Computed values

Compound	Symmetry	expt.	Functional	Result
PdSeS	P21/c	PdSeS (alloy, Pbca): band gap 0.65 eV	DFT-HSE06	computed VBM–CBM gap 0.83 eV
AlRh2Sn	P4/mmm, no. 123	-	DFT-r2SCAN	bulk modulus B 185 GPa